Simulation summary

monoclinic Ge3SiO8 (space group C2/m, #12) | HSE06@PBE | calculated band gap: 4.15 eV
rhombohedral In3Ga2P4As (space group R3m, #160), at 8 GPa | DFT-PBEsol | hole mass (harmonic mean over directions): 0.172 m_e
hexagonal Ti3P2S3 (space group P-62m, #189) | DFT-PBE | volume: 16.9 Å³ per atom
orthorhombic Mg6SeTe5 (space group Cmmm, #65) | DFT-r2SCAN | formation energy: -1.04 eV per atom
CdZnBr4, sheet | HSEsol | ionization energy: 7.90 eV
hexagonal Nb5P6 (space group P6_3/mcm, #193) | DFT-PBE | volume: 17.0 Å³ per atom
Nb4InC3 (space group P63/mmc), -1.6% uniaxial strain along [0001] | DFT-PBEsol | density of states within about 0.4 eV of the Fermi level: 0.276 states/eV per atom | energy relative to the unstrained cell: 3.519 meV/atom | uniaxial stress, positive in tension: -5.276 GPa
monoclinic Pt2RuNiSi4 (space group Pm, #6), at 12 GPa | DFT (LDA) | density of states within about 0.2 eV of the Fermi level: 0.305 states/eV per atom
orthorhombic YScAlN3 (space group Imm2, #44), at 4 GPa | PET-MAD-S 1.6 (machine-learned potential) | volume: 11.4 Å³ per atom
tetragonal ScNbO4 (space group P-4m2, #115) | DFT-PBEsol | volume: 10.4 Å³ per atom
monoclinic Ca2SiO4 (space group P2_1/c, #14), -1.5% uniaxial strain along [100] | DFT-PBEsol | longest distance from Ca to its first shell of neighbours: 2.601 Å | mean transverse strain: 0.517 %
rhombohedral Ge7Si3 (space group R3m, #160), +0.5% biaxial strain in the (11-20) plane | SevenNet-l3i5 (machine-learned potential) | volume: 22.8 Å³ per atom
KCo2Hg9 (space group P6/mmm), -1% uniaxial strain along [1-100] | PET-OMat-S (machine-learned potential) | energy relative to the unstrained cell: 0.220 meV/atom | uniaxial stress, positive in tension: -0.268 GPa
tetragonal Pb2TiMnO6 (space group P4/mmm, #123) | AM05 | density of states within about 0.2 eV of the Fermi level: 0.158 states/eV per atom | spin polarisation near the Fermi level: 94.60 % | largest spin moment on one atom: 2.581 μB
rhombohedral NaSbO3 (space group R3c, #161) | DFT (LDA) | electron effective mass: 0.50 electron masses
monoclinic Zr2VN3 (space group C2/m, #12) | MACE-MPA-0 (machine-learned potential) | bulk modulus: 238 GPa
zinc-blende ZnS (space group F-43m), -1% uniaxial strain along [110] | PBE+D3(BJ) | volume: 19.4 Å³ per atom; vs expt.: unstrained ZnS (F-43m): volume = 19.09 Å³/atom (diffraction)
Sc4C2TeSe (space group R3m) | DFT-HSE06 | calculated smallest direct gap: 0.978 eV
CrMn5GaGe (space group Amm2) | DFT (LDA) (remark: doubtful) | magnetic moment: 0.65 μB per atom
ZrTi3Si3Ge (space group Pm) | r2SCAN+rVV10 (remark: doubtful: it includes the strain energy of another functional's geometry) | formation energy: -0.80 eV per atom
WC-type NbN, at 10 GPa | DFT-PBE | change in volume: -2.952 %
Ge3Si5C4 (space group P3m1), at 3 GPa | rSCAN (remark: doubtful: the k-mesh, or the interpolation on it, may be too coarse) | density of states within about 0.4 eV of the Fermi level: 0.212 states/eV per atom
orthorhombic K3Cl2Br (space group Immm, #71) | PBE0 | calculated band gap: 6.58 eV
Ni2SO6 (space group P42/mnm) | DFT-r2SCAN | magnetic moment: 0.44 μB per atom
cubic NbC, -1.6% biaxial strain in the (001) plane | DFT-PBEsol | density: 8.162 g/cm³ | mean distance to the nearest neighbour: 2.186 Å | shortest distance from C to its first shell of neighbours: 2.186 Å | longest distance from C to its first shell of neighbours: 2.234 Å | strain normal to the (001) plane: 0.547 %; vs expt.: unstrained NbC (face-centred cubic, Fm-3m): density = 7.8 g/cm³
In2ClI (space group Amm2) | rev-vdW-DF2 | lattice constant a: 4.687 Å | lattice constant b: 4.677 Å | lattice constant c: 12.30 Å | density: 4.828 g/cm³ | mean distance to the nearest neighbour: 3.018 Å | shortest distance from I to its first shell of neighbours: 3.195 Å
monoclinic Hf2ZrTiN4 (space group Cm, #8), +1.6% biaxial strain in the (001) plane | DFT-PBE | lattice constant a: 10.69 Å | lattice constant b: 3.232 Å | lattice constant c: 5.459 Å | density: 9.865 g/cm³ | mean distance to the nearest neighbour: 2.222 Å | shortest distance from Zr to its first shell of neighbours: 2.238 Å
monoclinic B4N3P (space group Cm, #8), +3.6% shear strain between [010] and [100] | DFT-PBEsol | hole mass (harmonic mean over directions): 0.341 m_e | energy relative to the unstrained cell: 6.745 meV/atom | shear stress: 8.238 GPa
ZrPI, 2D slab, +1% biaxial strain in its plane | DFT-PBEsol | mean distance to the nearest neighbour: 2.694 Å | height between the outermost atoms: 3.213 Å | shortest distance from P to its first shell of neighbours: 2.524 Å | longest distance from P to its first shell of neighbours: 2.524 Å
rhombohedral In3AlO6 (space group R3, #146), +0.8% biaxial strain in the (0001) plane | DFT-PBE | electron effective mass: 0.19 electron masses
wurtzite CdS (space group P63mc) | DFT-PBE | shear modulus (Hill average): 17.20 GPa | Young's modulus (Hill average): 46.63 GPa | elastic constant C11: 78.49 GPa | elastic constant C12: 45.18 GPa | elastic constant C13: 37.83 GPa; vs expt.: shear modulus = 15 GPa (hexagonal, 293 K, polycrystal average from single-crystal data), Young's modulus = 45 GPa, C11 = 90.7 GPa, C12 = 52.1 GPa (hexagonal (6mm), single crystal), C13 = 46.2 GPa (single crystal, 298 K)
VMoSeTe3, 2D slab | DFT-PBEsol | density of states within about 0.2 eV of the Fermi level: 0.557 states/eV per atom | spin polarisation near the Fermi level: -26.14 % | largest spin moment on one atom: 0.650 μB